Calculated properties

Formula; Space group; Method; Mean atomic volume [Å^3/atom]; experiment
monoclinic Br3LiSn; P21/m, No. 11; DFT-HSE06; 33.5; -
tetragonal Fe2PrSi2; I4/mmm, No. 139; DFT-PBEsol; 14.8; volume 16.21 Å³/atom (diffraction)
cubic CoMo3; Pm-3n, No. 223; DFT-PBEsol; 14.1; -
triclinic AuNi8PdSn2; P-1, No. 2; DFT-r2SCAN; 12.9; -
orthorhombic AsBa2GaP; Pmmn, No. 59; SevenNet-0 (machine-learned potential); 31.2; -
Fe6MnCo2; R-3; DFT-PBEsol; 10.9; -
Hg6ZnCdTe8; P1; PET-MAD-S 1.6+D3(BJ) (machine-learned potential); 33.9; -
hexagonal Ga3Ir2NiTi3; P-62m, No. 189; DFT-PBEsol; 14.3; -
hexagonal Al3CoNb2; P63/mmc, No. 194; SevenNet-l3i5 (machine-learned potential); 14.8; -
tetragonal Ca3Se4Sn; P4/mmm, No. 123; r²SCAN+SOC; 26.5; -
tetragonal AlSc2SiZr; P4/mmm, No. 123; DFT-r2SCAN; 24.0; -
Hf3CSb; Cmcm; DFT-PBEsol; 17.6; -
V7Co; I4/mmm; MEAM (force field); 13.3; -
orthorhombic AlPtY; Pnma, No. 62; DFT-PBEsol; 19.2; -
trigonal AuCuPd2Sn4; P-3m1, No. 164; PET-MAD-S 1.6 (machine-learned potential); 20.4; -
triclinic Ag4AlGa3Te12Zn4; P1, No. 1; PET-OMat-S (machine-learned potential); 31.0; -
LaYAlGa; I-4m2; DFT-PBEsol; 24.2; -
monoclinic BePSbSn; Cc, No. 9; DFT-PBEsol; 23.2; -
tetragonal AgHoTe2; P-421m, No. 113; MACE-MPA-0 (machine-learned potential); 29.5; -
hexagonal AgCd2F12KLa2; P-6, No. 174; PET-MAD-S 1.6 (machine-learned potential); 13.8; -
tetragonal Hf2La2O5Se2; I4/mmm, No. 139; r²SCAN+rVV10; 18.4; -
tetragonal Mg4Zn5Zr; P4/mmm, No. 123; DFT-PBEsol; 17.2; -
monoclinic NbSe2Te2Zr; C2/m, No. 12; r²SCAN+D3(BJ); 26.1; -
tetragonal Ag5ScY4; P4/mmm, No. 123; DFT-PBEsol; 22.2; -